DFT results

The (010) surface of Ba2Y2O5 (C2/m) (6.4 Å film) was studied in HSE06, where its ionisation energy equals 4.2 eV.

A neutral Ba vacancy (next to 2 Cu, 2 Ge and 8 Si) in Ba2CuGeSi2 (Fmmm) (24-atom cell, from the pure elements) was studied in PBEsol, where its defect formation enthalpy ΔH<sub>f</sub> equals 3.4 eV.

a (10-10)-oriented hexagonal SrPtZn surface (#189) (6.3 Å thick) was studied in HSE06 (remark: doubtful: it includes the strain energy of another functional's geometry), where its surface formation energy equals 0.8 J/m².

a (100)-oriented tetragonal CaCo<sub>2</sub>Sn<sub>2</sub> surface (#139) (8.3 Å thick) was studied in MS1, where its work function φ equals 3.9 eV.

hexagonal RuIr (#187) was studied in PBEsol, where its ΔH<sub>f</sub> equals 0.0 eV per atom.

Within r2SCAN, an isolated sheet of rhombohedral CoI<sub>3</sub> (#148) (thickness of 3 layers) is found to have a conduction band minimum below the vacuum level of 4.7 eV.

P<sub>Se</sub> in rhombohedral Sb<sub>2</sub>Se<sub>2</sub>Te (#166) (sublattice concentration 1/14) was studied in HLE17, where its theoretical largest spacing between adjacent energy levels near the Fermi level equals 0.673 eV and its theoretical electronic gap between occupied and empty levels equals 0.000 eV.

Within HSE06, a (100)-oriented tetragonal RbLiWO<sub>4</sub> surface (#82) (11.5 Å thick) is found to have an ionisation energy of 7.6 eV.

Within r2SCAN+rVV10, the (001) surface of Na3Ca2TaO6 (Fddd) (9.8 Å film) is found to have a theoretical band gap E<sub>g</sub> of 3.1 eV.

Within HSE06, Cd<sub>In</sub> in tetragonal BaAuIn<sub>2</sub>Ge (#107) (sublattice concentration 1/10) is found to have a DOS within ~0.4 eV of E<sub>F</sub> of 0.289 states/eV per atom.

Within r2SCAN, an isolated sheet of Bi<sub>2</sub>Sb<sub>2</sub>Se<sub>3</sub>Te<sub>3</sub> is found to have a lattice parameter along the a axis of 4.217 Å, a b lattice parameter of 7.282 Å and a geometric thickness (center to center of the outermost atoms) of 7.664 Å.

Bi<sub>Ge</sub> (site 3 of 3) in rhombohedral ordered Sn<sub>0.4</sub>Ge<sub>0.6</sub>Te (#160) (8.33% Bi doping) was studied in r2SCAN, where its theoretical largest spacing between adjacent energy levels near the Fermi level equals 0.376 eV and its theoretical electronic gap between occupied and empty levels equals 0.000 eV.

Cu<sub>Au</sub> (next to 6 Al and 4 Au) in orthorhombic Au<sub>3</sub>Al<sub>2</sub> (#62) (sublattice concentration 1/24) was studied in r2SCAN, where its substitution energy E<sub>sub</sub> equals 0.6 eV.

Within PBE0, neutral V<sub>La</sub> (site 1 of 2) in trigonal La<sub>3</sub>FeAl<sub>2</sub>O<sub>9</sub> (#164) (45-site supercell) (remark: doubtful) is found to have a theoretical largest spacing between adjacent energy levels near the Fermi level of 3.347 eV.

Within HISS, Fe<sub>V</sub> in monoclinic ZrTi<sub>3</sub>V<sub>2</sub>C<sub>6</sub> (#12) (sublattice concentration 1/6) (remark: doubtful: the cell isn't fully relaxed) is found to have a DOS within ~0.4 eV of E<sub>F</sub> of 0.140 states/eV per atom, a spin polarisation of the electronic states near the Fermi level of 16.60 %, a net spin magnetization integrated over the cell of 4.747 Bohr magnetons and a max. atomic spin moment m<sub>s</sub> of 2.662 Bohr magnetons.

C substituting for O (4-fold site) in MgCu2O3 (Pmmn) (1 in 24) was studied in PBEsol, where its DOS within ~0.4 eV of E<sub>F</sub> equals 0.376 states/eV per atom.

Within LDA, neutral V<sub>Zn</sub> in rhombohedral ZnTe (#166) (28-site supercell) (remark: doubtful: the moment doesn't fit the electron count, so bands are partly filled on this k-mesh) is found to have a net spin magnetization integrated over the cell of 0.575 Bohr magnetons and a max. atomic spin moment m<sub>s</sub> of 0.083 Bohr magnetons.

Within HSE03, a (100)-oriented orthorhombic Ag<sub>4</sub>Al<sub>3</sub> surface (#71) (6.1 Å thick) is found to have a work function φ of 4.1 eV.

Within HSE06, the (001) surface of AlSn4 (Ccce) (13.2 Å film) is found to have a theoretical band gap E<sub>g</sub> of 0.0 eV.

Within PBEsol, a (11-20)-oriented hexagonal ZrCuAl surface (#187) (4.2 Å thick) is found to have a surface formation energy of 1.9 J/m².

cubic Au<sub>4</sub>MgIn<sub>7</sub> (#227) (distant dopant pair) was studied in HSE06, where its DOS within ~0.4 eV of E<sub>F</sub> equals 0.279 states/eV per atom.

Within HSE06, hexagonal BN (#187) is found to have a theoretical largest spacing between adjacent energy levels near the Fermi level of 5.679 eV and a theoretical electronic gap between occupied and empty levels of 5.679 eV. In experiments on it, the optical gap is 6.04 eV (deep-UV cryogenic micro-photoluminescence of the exciton).

Cd<sub>Pd</sub> in tetragonal TaPd (#129) (sublattice concentration 1/16) was studied in PBEsol, where its DOS within ~0.4 eV of E<sub>F</sub> equals 0.675 states/eV per atom.

Neutral V<sub>Br</sub> (site 6 of 6) in triclinic CsLi<sub>2</sub>YBr<sub>6</sub> (#1) (30-atom simulation cell, with respect to the elemental phases) was studied in HSE06, where its defect formation enthalpy ΔH<sub>f</sub> equals 4.2 eV.

monoclinic Tl<sub>2</sub>PbI<sub>4</sub> (#12) was studied in PBEsol, where its shortest interatomic distance d<sub>min</sub> equals 3.182 Å.

Within HSE06, rhombohedral LaZnAsN (#160) is found to have a theoretical band gap E<sub>g</sub> of 0.0 eV.

a (110)-oriented tetragonal TaAu<sub>2</sub>Cu surface (#123) (8.2 Å thick) was studied in PET-OMat-S (machine-learned potential), where its surface formation energy equals 1.5 J/m².

Within HSE06, a neutral Ge vacancy (site 3 of 4) in Hf5Ti5Ge6 (Amm2) (32-atom cell, from the pure elements) (remark: doubtful: it includes the strain energy of another functional's geometry) is found to have a defect formation enthalpy ΔH<sub>f</sub> of 4.5 eV.

Within r2SCAN+rVV10, monoclinic Ca<sub>2</sub>Mn<sub>2</sub>VO<sub>8</sub> (#5) is found to have a max. atomic spin moment m<sub>s</sub> of 2.689 Bohr magnetons.

Within PBEsol, Li substituting for Ga (5-fold site) in LaZnGa3 (I4mm) (1 in 15) is found to have a DOS within ~0.4 eV of E<sub>F</sub> of 0.298 states/eV per atom.

a (110)-oriented cubic Rh<sub>2</sub>NiAl surface (#225) (4.2 Å thick) was studied in r2SCAN, where its DOS within ~0.2 eV of E<sub>F</sub> equals 0.626 states/eV per atom, its spin polarisation of the electronic states near the Fermi level equals -54.54 % and its max. atomic spin moment m<sub>s</sub> equals 1.147 Bohr magnetons.

monoclinic TiHf<sub>2</sub>TaSe<sub>8</sub> (#12) was studied in r2SCAN+D3(BJ), where its ΔH<sub>f</sub> equals -1.3 eV per atom.